| compound | symmetry | system | theory | remark | result | measured |
|---|---|---|---|---|---|---|
| trigonal CoPt | P-3m1 | +0.5% (0001) biaxial strain | DFT (PBEsol) | doubtful | magnetocrystalline anisotropy energy (positive for an easy axis) 0.023 meV per atom; MCA energy density (+ easy axis, − easy plane) 0.278 MJ/m³ | unstrained CoPt (L1_0): magnetic anisotropy constant 4.9 MJ/m³ (298 K, uniaxial constant Ku) |
| tetragonal Ti2RuNi2Ag5 | P4/mmm | - | r2SCAN meta-GGA | - | theoretical VBM–CBM gap 0.0 eV | - |
| triclinic C3F6 | P-1 | - | r²SCAN+D3(BJ) | - | distance from fluorine to the furthest atom in its first coordination sphere 1.349 angstrom | - |
| tetragonal Mg4LaIn3 | P4/mmm | - | HISS | - | electronic DOS in a window of about ±0.2 eV centered on the Fermi energy 0.329 states/eV per atom; G_Hill 27.82 GPa; VRH-averaged elastic modulus E 69.61 GPa; elastic tensor component C11 81.39 GPa; elastic tensor component C12 27.51 GPa; elastic tensor component C13 30.58 GPa | - |
| YSc2Te3 | P-3m1 | - | DFT (PBEsol) | - | electronic DOS in a window of about ±0.2 eV centered on the Fermi energy 0.665 states/eV per atom | - |
| Ca4N2Se | Cmcm | at 10 GPa | SevenNet-0 (machine-learned potential) | - | V/N 18 A^3/atom | - |
| Sc4N2Te3 | Pnma | -1.5% uniaxial strain along [100] | HSE06 hybrid DFT | - | distance from scandium to the furthest atom in its first coordination sphere 2.107 angstrom; ⟨ε⊥⟩ 0.421 % | - |
| mixed-valence perovskite CsAuBr3 | - | -0.8% (001) biaxial strain | MACE-MPA-0+D3(BJ) (machine-learned potential) | - | V/N 34 A^3/atom | - |
| PbOsF6 | R-3 | - | r2SCAN meta-GGA | - | max. atomic spin moment ms 1.207 μ_B | - |
| triclinic ordered Sr5N2Se0.5S1.5 | P1 | -1% (010) biaxial strain | HSE03 | - | V/N 25 A^3/atom | - |
| tetragonal ordered MnPt5As0.5P0.5 | I4/mmm | moments aligned ferromagnetically | HISS | - | theoretical VBM–CBM gap 0.0 eV | - |
| tetragonal Mo3Ga2 | P4/mbm | in the Mo3Al2 lattice | WC | - | electronic DOS in a window of about ±0.2 eV centered on the Fermi energy 0.767 states/eV per atom | - |
| monoclinic Ni3Pt5Si4 | C2 | - | optPBE-vdW | - | V/N 15 A^3/atom | - |
| ScMnPd2 | P4/mmm | - | r2SCAN meta-GGA | - | ΔEf -0.7 eV/atom | - |
| rhombohedral Pd2CuSn4 | R-3m | (11-20) in-plane biaxial strain of +3%, no out-of-plane cell relaxation | HSE06 hybrid DFT | - | theoretical VBM–CBM gap 0.0 eV | - |
| monoclinic Ca2CrSbO6 | C2/m | parallel (FM) spin order | HSE06 hybrid DFT | - | net spin moment 0.3 μB/atom | Ca2CrSbO6 (P21/c): saturation moment per atom 0.235 μB (polycrystal, 2 K, magnetization) |